Ba3TiS5 (I4/mcm): theory against experiment

Volume
- calculated, GGA-PBE: 28.06 Å³/atom
- calculated, r²SCAN: 27.88 Å³/atom
- calculated, r2SCAN+rVV10: 27.32 Å³/atom
- experiment: 27.40 Å³/atom (diffraction)